Computed values

| Compound | Symmetry | Case | Functional | Volume [Å³/atom] | measured |
|---|---|---|---|---|---|
| Cs1 O1 | Cmce | +2.25% [010] uniaxial strain | LDA | 24.2 | unstrained Cs1 O1 (Immm): volume 26.11 Å³/atom (diffraction) |
| Ag1 In1 Zr1 | Cmcm | - | HISS | 20.5 | - |
| Se1 Zn1 | - | - | r2SCAN | 22.7 | volume 22.55 Å³/atom (diffraction) |
| C2 Cs1 N2 Rb1 | Pmm2 | - | AM05 | 29.7 | - |
| Al2 Au1 Cu5 | I4/mmm | - | MACE-MPA-0 (machine-learned potential) | 13.3 | - |
| Ta3Au | Cmmm | - | r2SCAN | 17.7 | Ta3Au (Pm-3n): volume 17.78 Å³/atom (diffraction) |
| Al1 Ti1 | P-6m2 | - | LDA | 15.8 | - |
| Ge1 O8 Se2 | C2/m | - | r2SCAN+D3(BJ) | 13.8 | - |
| La1 O1 Sn1 | P4/nmm | - | MACE-MPA-0 (machine-learned potential) | 23.1 | - |
| Pt2InGa | P4/mmm | - | HSE12s | 16.2 | - |
| CaCd4Se4Te | Cm | - | r2SCAN | 24.8 | - |
| Al1 La1 Zn1 | Imm2 | +1% isotropic strain within the (001) plane | r2SCAN | 23.3 | - |